Crystal	Space group	Case	experiment	Theory	Remark	Result
PdAl6	P4/mmm, #123	-	-	TPSS	-	DOS near E_F (about ±0.2 eV) 0.415 states/eV per atom
L10 NiPt	P4/mmm, #123	+1.5% shear strain between [001] and [100]	unstrained Ni0.5Pt0.5 (alloy, Fm-3m): ordered moment = 0.28 μB (for Ni, magnetic diffuse neutron scattering)	DFT-HSE06	doubtful: the cells may be in different spin or electronic states, so their differences needn't come from the stated change	DOS near E_F (about ±0.2 eV) 0.379 states/eV per atom; spin polarization ratio near the Fermi energy -42.02 %; maximum local spin moment 1.378 Bohr magnetons; strain energy -13.92 meV/atom; τ_shear 2.319 GPa
T′-La2CuO4	I4/mmm	+0.8% biaxial strain in the (100) plane	-	optB88-vdW+U	-	DOS near E_F (about ±0.2 eV) 0.213 states/eV per atom
AlSe	Fm-3m	-	-	rev-vdW-DF2	-	DOS near E_F (about ±0.2 eV) 0.463 states/eV per atom; average band velocity magnitude at E_F 8.345 10⁵ m/s
Mg2Pt2ZnIn	P-4m2, #115	at 8 GPa	-	DFT (LDA)	-	DOS near E_F (about ±0.2 eV) 0.396 states/eV per atom
VIr2Co	Pmmn, #59	-	-	vdW-DF-cx	-	DOS near E_F (about ±0.2 eV) 0.845 states/eV per atom
Sc4PdNi3	R-3m, #166	-	-	SG4	-	DOS near E_F (about ±0.2 eV) 0.683 states/eV per atom
BeFe2Si	Fm-3m	on the lattice of CoFe2Si	-	DFT-PBEsol	-	DOS near E_F (about ±0.2 eV) 0.981 states/eV per atom; average band velocity magnitude at E_F 3.224 10⁵ m/s; spin polarization ratio near the Fermi energy -61.55 %; maximum local spin moment 0.645 Bohr magnetons
Zr2Pt6B	Fm-3m	-	-	DFT-r2SCAN	-	DOS near E_F (about ±0.2 eV) 1.066 states/eV per atom
RuNiAl2	P4/mmm, #123	-	-	DFT-r2SCAN	-	DOS near E_F (about ±0.2 eV) 0.338 states/eV per atom; average band velocity magnitude at E_F 5.425 10⁵ m/s
AsTe	Fm-3m, #225	+1.2% shear strain between [001] and [110]	-	DFT (LDA)	-	DOS near E_F (about ±0.2 eV) 0.495 states/eV per atom; average band velocity magnitude at E_F 15.76 10⁵ m/s
Ba2CaNbS6	C2/m, #12	-	-	vdW-DF	-	DOS near E_F (about ±0.2 eV) 0.827 states/eV per atom